Simulation summary

Mg5Rh4In in P4/mmm by HISS -> computed band gap 0.0 eV
tetragonal PbCaOPo in P4/nmm by HSE03 -> computed band gap 1.5 eV
dolerophanite (Cu₂SO₅) by PBEsol+DMFT -> computed band gap 3.5 eV
tetragonal V-Rh-Ga compound V₂RhGa in I4/mmm by HSEsol -> computed band gap 0.0 eV
Rb2PdH4 in P42/mnm by HSE06 -> computed band gap 4.3 eV
Sr4SnS5 in I4/m by HSE06 -> computed band gap 2.3 eV
Cs2PbCl6 in P-3m1 by HSE06 -> computed band gap 2.8 eV
Pb4At7I in Cm by DD-r2SCANH -> computed band gap 2.5 eV
cubic molybdenum dioxide(111) slab in Fm3̄m, 8.5 Å slab by HISS -> computed band gap 3.5 eV
MgCu2SiS4 in I-42m, (100) surface, 13.4 Å film by LDA -> computed band gap 1.0 eV [expt.: bulk MgCu2SiS4 (Pmn21): band gap 3.2 eV (powder, UV/Vis/NIR diffuse reflectance)]
monoclinic Co-Fe-Pt-Ni compound CoFe₃PtNi₃ in Cm by HISS -> computed band gap 0.0 eV
tetragonal Zr-Ag-Sn compound ZrAgSn₂ in P4/mmm by HSE06 -> computed band gap 0.0 eV
tetragonal Al₂Se₂Te in I4₁md by MS0 -> computed band gap 3.1 eV
tetragonal ZnCa₂NSb in P4/mmm by r²SCAN -> computed band gap 0.0 eV
rhombohedral Zn-Sn-Bi compound ZnSn₂Bi in R3m by LDA -> computed band gap 0.0 eV
monoclinic GaIn₅AsPSb₄ in Cm by r²SCAN -> computed band gap 0.0 eV
trigonal LiGeBiTe₃ in P3m1 by HSE06 -> computed band gap 1.3 eV
tetragonal AlGa₄P₄As(100) slab in I4̄m2, 5.8 Å slab by PBEsol -> computed band gap 0.2 eV
tetragonal CuSrSeF(100) slab in P4/nmm, 6.0 Å slab by HSE06 -> computed band gap 1.8 eV [expt.: CuSrSeF (P4/nmm): band gap 2.8 eV (film, UV-vis-NIR optical transmission)]
BeZnS2 in Pmn21, (010) surface, 7.2 Å film by HSE06 -> computed band gap 4.2 eV
rhombohedral potassium hexafluoroplatinate(V) in R3̄, (112̄0) face, 3.7 Å slab by LDA -> computed band gap 0.0 eV
cobalt rhodium telluride (CoRh₂Te₄), slab cut parallel to the (001) plane, ≈12-Å-thick layer, indices in the ordered crystal's lattice basis by HISS -> computed band gap 0.0 eV
MgMnCu2S4 in I-42m, (100) surface, 5.3 Å film by PBEsol -> computed band gap 0.0 eV
cubic Zr-Ni-Bi compound ZrNiBi in F4̄3m by HSE06 -> computed band gap 0.0 eV
rhombohedral indium selenide (In₃Se) in R3̄m, (112̄0) face, 9.8 Å slab by HSE06 -> computed band gap 0.0 eV
hexagonal Mg-Pt-Sn compound Mg₂PtSn(0001) slab in P6₃/mmc, 12.6 Å slab by AM05 -> computed band gap 0.0 eV
trigonal Al₂InNAs₂(112̄0) slab in P3m1, 3.9 Å slab by PBEsol -> computed band gap 1.6 eV
tetragonal W-Ru compound WRu₃(100) slab in I4/mmm, 7.6 Å slab by HSE12 -> computed band gap 0.0 eV
orthorhombic hafnium zirconium nitride (Hf₃Zr₆N) in Cmc2₁, (110) face, 8.3 Å slab by optB88-vdW -> computed band gap 0.0 eV
NiIn6Bi2 in P-62m, (10-10) surface, 20.6 Å film by HSE06 -> computed band gap 0.0 eV
rhombohedral magnesium nickel oxide (MgNiO₃) in R3̄, (0001) face, 18.0 Å slab by HISS (remark: doubtful: the cell may not be fully relaxed) -> computed band gap 3.3 eV
monoclinic lead tin sulfide (PbSnS₂) in P2₁/c by GW (G0W0 from r2SCAN) -> computed band gap 1.4 eV [expt.: PbSnS2 (Pnma): optical gap 1.05 eV]